DFT results

formula	symmetry	method	result	experiment
Ag2MgSiSe4	I-42m	HSE06	theoretical density 4.777 g cm⁻³; mean nearest-neighbour distance 2.421 Å; unit-cell edge length a 5.781 Å; lattice parameter c 12.15 Å; average nearest-neighbor distance around Ag (CN = 4) 2.656 Å	-
HgSe	R3m	r²SCAN	theoretical density 7.847 g cm⁻³; mean nearest-neighbour distance 2.677 Å; unit-cell edge length a 4.372 Å; lattice parameter c 32.16 Å; mean Hg-site bond distance (CN = 4) 2.678 Å	HgSe (F-43m): density = 8.25 g/cm³ (300 K)
Gd3GaO	P-4m2	PBEsol	theoretical density 8.929 g cm⁻³; mean nearest-neighbour distance 2.542 Å; unit-cell edge length a 4.698 Å; lattice parameter c 4.697 Å; mean Ga-site bond distance (CN = 12) 3.322 Å	-
Cu4HgHf	F-43m	r²SCAN	theoretical density 12.45 g cm⁻³; mean nearest-neighbour distance 2.602 Å; unit-cell edge length a 6.964 Å; mean Hg-site bond distance (CN = 16) 2.920 Å	-
ordered Mg0.5Cd0.5Te0.75S0.25	Cm	r²SCAN	theoretical density 4.546 g cm⁻³; mean nearest-neighbour distance 2.656 Å; unit-cell edge length a 14.81 Å; cell parameter along the b axis 4.471 Å; lattice parameter c 7.726 Å; lattice parameter β (conventional cell) 100.5 degrees	-
BaPdAlSi2	I4mm	r²SCAN	theoretical density 5.218 g cm⁻³; mean nearest-neighbour distance 2.691 Å; unit-cell edge length a 4.467 Å; lattice parameter c 10.43 Å; mean Al-site bond distance (CN = 5) 2.668 Å	-
ordered Mg0.5Zn0.25Cd0.25S	I-4	r²SCAN	theoretical density 3.273 g cm⁻³; mean nearest-neighbour distance 2.399 Å; unit-cell edge length a 5.641 Å; lattice parameter c 11.31 Å; average nearest-neighbor distance around Zn (CN = 4) 2.352 Å; average nearest-neighbor distance around Cd (CN = 4) 2.537 Å	-
PbSnSrRb2Se4	Cm	r²SCAN	theoretical density 4.849 g cm⁻³; mean nearest-neighbour distance 2.927 Å; unit-cell edge length a 18.46 Å; cell parameter along the b axis 4.289 Å; lattice parameter c 8.837 Å; lattice parameter β (conventional cell) 118.2 degrees	-
RbICl2	P63/mmc	r²SCAN	theoretical density 2.498 g cm⁻³; mean nearest-neighbour distance 2.761 Å; unit-cell edge length a 5.323 Å; lattice parameter c 15.34 Å; mean Rb-site bond distance (CN = 6) 3.323 Å	-
galena (PbS)	Fm-3m	rVV10	theoretical density 7.234 g cm⁻³; mean nearest-neighbour distance 3.017 Å; unit-cell edge length a 6.034 Å; mean Pb-site bond distance (CN = 2) 3.017 Å	density = 7.6 g/cm³ (cubic, 298 K), a = 5.94 Å (295 K, synchrotron X-ray powder diffraction)
K4OCl2	I4/mmm	PBEsol	theoretical density 1.997 g cm⁻³; mean nearest-neighbour distance 2.693 Å; unit-cell edge length a 5.069 Å; lattice parameter c 15.74 Å; mean first-shell distance at the K site 2.529 Å	-
Sc2NiSb	Amm2	r²SCAN	theoretical density 5.587 g cm⁻³; mean nearest-neighbour distance 2.663 Å; unit-cell edge length a 3.962 Å; cell parameter along the b axis 3.888 Å; lattice parameter c 10.43 Å; mean Sb-site bond distance (CN = 9) 2.868 Å	-
Sr2Na2AsPO8	Amm2	r²SCAN	theoretical density 3.706 g cm⁻³; mean nearest-neighbour distance 1.849 Å; unit-cell edge length a 7.370 Å; cell parameter along the b axis 5.923 Å; lattice parameter c 9.343 Å; mean first-shell distance at the Na site 2.428 Å	-
Au5Ta	P4/mmm	r²SCAN	theoretical density 18.46 g cm⁻³; mean nearest-neighbour distance 2.876 Å; unit-cell edge length a 2.947 Å; lattice parameter c 12.08 Å; mean Au-site bond distance (CN = 12) 2.920 Å	-
Ni2AgRu3	P3m1	PBEsol	theoretical density 11.20 g cm⁻³; mean nearest-neighbour distance 2.537 Å; unit-cell edge length a 2.671 Å; lattice parameter c 12.68 Å; mean Ag-site bond distance (CN = 12) 2.726 Å	-
TlCu2Bi	Pmmn	r²SCAN	theoretical density 10.91 g cm⁻³; mean nearest-neighbour distance 2.657 Å; unit-cell edge length a 4.374 Å; cell parameter along the b axis 5.145 Å; lattice parameter c 7.312 Å; mean Tl-site bond distance (CN = 6) 2.804 Å	-
Li8Al	I4/mmm	r²SCAN	theoretical density 0.801 g cm⁻³; mean nearest-neighbour distance 2.913 Å; unit-cell edge length a 9.055 Å; lattice parameter c 4.170 Å; mean Li-site bond distance (CN = 12) 3.005 Å	-
ScSe	P63mc	r²SCAN	theoretical density 3.768 g cm⁻³; mean nearest-neighbour distance 2.617 Å; unit-cell edge length a 4.111 Å; lattice parameter c 7.463 Å; shortest interatomic distance involving Sc 2.617 Å	-
SrZrF6	Fm-3m	PBEsol	theoretical density 2.827 g cm⁻³; mean nearest-neighbour distance 2.060 Å; unit-cell edge length a 8.828 Å; mean Zr-site bond distance (CN = 6) 2.011 Å	-
ZnMnLa6N2	I4/mmm	PBEsol	theoretical density 7.034 g cm⁻³; mean nearest-neighbour distance 2.589 Å; unit-cell edge length a 5.354 Å; lattice parameter c 16.17 Å; average nearest-neighbor distance around Zn (CN = 8) 3.156 Å; average nearest-neighbor distance around Mn (CN = 8) 3.156 Å	-
TaHfGe	Fmmm	r²SCAN	theoretical density 13.44 g cm⁻³; mean nearest-neighbour distance 2.707 Å; unit-cell edge length a 5.278 Å; cell parameter along the b axis 8.867 Å; lattice parameter c 9.126 Å; mean Ge-site bond distance (CN = 10) 2.720 Å	-
ordered HfSn0.5Si0.5O4	I-4m2	r²SCAN	theoretical density 7.376 g cm⁻³; mean nearest-neighbour distance 1.834 Å; unit-cell edge length a 6.679 Å; lattice parameter c 6.377 Å; average nearest-neighbor distance around Si (CN = 4) 1.644 Å; average nearest-neighbor distance around Sn (CN = 4) 1.912 Å	-
ordered In1.5Ga0.5SSe2	Cm	r²SCAN	theoretical density 4.080 g cm⁻³; mean nearest-neighbour distance 2.409 Å; unit-cell edge length a 13.62 Å; cell parameter along the b axis 7.457 Å; lattice parameter c 7.285 Å; lattice parameter β (conventional cell) 119.1 degrees	-
BiTlMg	F-43m	r²SCAN	theoretical density 8.041 g cm⁻³; mean nearest-neighbour distance 3.085 Å; unit-cell edge length a 7.124 Å; mean Tl-site bond distance (CN = 4) 3.085 Å	-